With PBEsol+D3(BJ), we obtain for MgCdH2O2F2 (space group Pm) (remark: doubtful: it includes the strain energy of another functional's geometry) a ΔH<sub>f</sub> of -2.0 eV/atom.
With GGA-PBEsol, we obtain for RbLiCdO<sub>2</sub> (space group C2/m) (+3% biaxial strain in (001), no Poisson relaxation) an elastic strain energy of 11.12 meV atom⁻¹ and a mean biaxial stress (tension positive) of 3.476 GPa.
Calculations on ZrSiC<sub>2</sub> (space group Cm) with GGA-PBEsol yield a bulk modulus K of 179 GPa.
With r²SCAN+D3(BJ), we obtain for NaInAs<sub>2</sub>O<sub>7</sub> (space group C2) (remark: doubtful) a hole effective mass (harmonic mean over directions) of 3.232 m_e.
Calculations on RbPtO<sub>6</sub>Cl (space group P312) (under uniaxial strain of +1% in the [0001] direction, other dimensions fixed) with v2-sregTM yield a calculated band gap of 1.9 eV.
Calculations on BaSeBr (space group Immm) (-4.5% uniaxial strain along [010]) with DFT-LDA yield an elastic strain energy of 4.931 meV atom⁻¹ and a uniaxial stress (tension positive) of -1.034 GPa.
Calculations on Sc<sub>2</sub>Zn<sub>2</sub>Sn (space group Cmmm) with PET-OMat-S (machine-learned potential) yield a mean atomic volume of 20 Å³ per atom.
Calculations on Nb<sub>4</sub>Mo<sub>3</sub>Pt (space group Pmmm) with GGA-PBEsol (remark: without LO-TO splitting) yield an ω<sub>max</sub>(Γ) of 257 1/cm.
With HSE06+D3, we obtain for 1T-HfSe<sub>2</sub> (space group P-3m1) (-1.6% [1-100] uniaxial strain) a length of lattice vector a of 3.695 angstrom, a c-axis length of 6.348 angstrom, a ρ of 7.372 g/cc, an average nearest-neighbor distance ⟨d<sub>NN</sub>⟩ of 2.646 angstrom, a minimum first-shell coordination distance d<sub>min</sub> of Se of 2.646 angstrom and a maximum first-shell bond length around selenium of 2.659 angstrom. In experiments on unstrained HfSe2 (CdI2 type, P-3m1), a = 3.748 Å. In experiments on unstrained HfSe2 (P-3m1), the density is 7.46 g/cm³.
With DD-r²SCANH+SOC, we obtain for Rb<sub>2</sub>KAu<sub>3</sub>Sb<sub>2</sub> (space group R-3m) (external pressure of 2 GPa) a calculated direct gap E<sub>g</sub>,dir of 1.716 eV.
Calculations on BaRh3Al2 (space group P6/mmm) with SevenNet-0 (machine-learned potential) yield a bulk modulus K of 109 GPa.
Calculations on Sc<sub>2</sub>NbZn (space group P4/mmm) (same cell size and shape as Sc<sub>2</sub>ZrZn) with HSE (remark: without LO-TO splitting) yield an ω<sub>max</sub>(Γ) of 203 1/cm.
Calculations on Au<sub>2</sub>CuAl (space group P4/mmm) with DFT-LDA yield a mean atomic volume of 15 Å³ per atom.
With PET-MAD-S 1.6 (machine-learned potential), we obtain for K<sub>2</sub>PtF<sub>4</sub> (space group P4/mmm) a softest optical mode frequency at q = 0 (negative if unstable) of 105.5 1/cm.
Calculations on Cu<sub>2</sub>CdSiS<sub>2</sub>Se<sub>2</sub> (space group Fmm2) with PBEsol+D3 yield a G<sub>VRH</sub> of 24.09 GPa, an E<sub>Hill</sub> of 65.89 GPa, a Voigt-Reuss-Hill Poisson ratio ν<sub>VRH</sub> of 0.368, a polycrystalline longitudinal elastic wave velocity v<sub>l</sub> of 4.772 km/s and a transverse wave speed c<sub>T</sub> in a polycrystalline solid of 2.182 km/s.
With HSE, we obtain for PbHg2ZnS4 (space group I-42m) a mean atomic volume of 26 Å³ per atom.
With optB86b-vdW, we obtain for RuCo<sub>2</sub>Ag (space group P3m1) a magnetic moment per atom of 0.7 μB per atom.
Calculations on NaMoGa<sub>2</sub>F<sub>6</sub> (space group Fm-3m) with GW (G0W0 from HSE06) yield a calculated band gap of 3.6 eV.
With PET-MAD-S 1.6 (machine-learned potential), we obtain for calcite-type ZnCO<sub>3</sub> ((11-20) plane strained biaxially by -1%) an elastic strain energy of 1.303 meV atom⁻¹ and a mean biaxial stress (tension positive) of -2.244 GPa.
With DFT-LDA, we obtain for SrB2C2 (space group I4/mcm) a calculated direct gap E<sub>g</sub>,dir of 0.482 eV.
Calculations on Mg<sub>4</sub>Zn<sub>2</sub>S<sub>3</sub>Se<sub>3</sub> (space group P3m1) (same cell size and shape as Cd<sub>4</sub>Zn<sub>2</sub>S<sub>3</sub>Se<sub>3</sub>) with HSE06+BSE yield a BSE refractive index at 589 nm of 2.479.
With GGA-PBEsol, we obtain for Mo<sub>2</sub>Rh (space group I4/mmm) a calculated band gap of 0.0 eV.
Calculations on B2 VRu (space group Pm-3m) (+3% biaxial strain in (110), no Poisson relaxation) with DFT-LDA yield a density of states N(E) averaged over approximately E<sub>F</sub> ± 0.2 eV of 1.869 states/eV per atom, a mean magnitude of the group velocity on the Fermi surface of 2.655 10⁵ m/s, an elastic strain energy of 44.56 meV atom⁻¹ and a mean biaxial stress (tension positive) of 16.82 GPa.
Calculations on Na3HF2 (space group Immm) with GGA-PBEsol (remark: without LO-TO splitting) yield an ω<sub>max</sub>(Γ) of 794 1/cm.
Calculations on BeZn4S3Te2 (space group R3m) (-1% biaxial strain in the (10-10) plane) with GGA-PBEsol (remark: without LO-TO splitting) yield an ω<sub>max</sub>(Γ) of 511 1/cm.
With HSE, we obtain for ZnS (space group P3m1) ((10-10) plane strained biaxially by -1%) (remark: without LO-TO splitting) an ω<sub>max</sub>(Γ) of 348 1/cm. Experiment gives unstrained ZnS (F-43m) a highest zone-centre phonon of 277 cm⁻¹ (Raman scattering at room temperature).
With PET-OMat-S (machine-learned potential), we obtain for ordered In<sub>0.5</sub>Ga<sub>0.5</sub>P<sub>0.25</sub>Sb<sub>0.25</sub>As<sub>0.5</sub> (space group Pm) a softest optical mode frequency at q = 0 (negative if unstable) of 50.18 1/cm.
Calculations on MgGd<sub>3</sub>O (space group Pm-3m) with MACE-MPA-0 (machine-learned potential) (remark: not the ground state) yield a softest optical mode frequency at q = 0 (negative if unstable) of 83.31 1/cm.
With HSE, we obtain for MgZnCdSnSe<sub>4</sub> (space group I-4) a softest optical mode frequency at q = 0 (negative if unstable) of 46.30 1/cm.
Calculations on Ga<sub>5</sub>Al<sub>2</sub>P<sub>3</sub>Sb<sub>4</sub> (space group R3m) ((0001) plane strained biaxially by +3%) with GGA-PBEsol (remark: doubtful: differences from other cells or methods may come from unequal k-meshes, smearings or other settings; without LO-TO splitting) yield an ω<sub>max</sub>(Γ) of 420 1/cm.
Calculations on LiO<sub>2</sub>Cl (space group C2/c) with GGA-PBEsol yield a hole effective mass (harmonic mean over directions) of 2.636 m_e, a G<sub>VRH</sub> of 13.40 GPa, an E<sub>Hill</sub> of 35.36 GPa, a Voigt-Reuss-Hill Poisson ratio ν<sub>VRH</sub> of 0.319 and a polycrystalline longitudinal elastic wave velocity v<sub>l</sub> of 4.423 km/s.
Calculations on ordered GaP<sub>0.25</sub>As<sub>0.25</sub>Sb<sub>0.5</sub> (space group Pmm2) with SevenNet-0+D3(BJ) (machine-learned potential) yield a bulk modulus K of 57 GPa.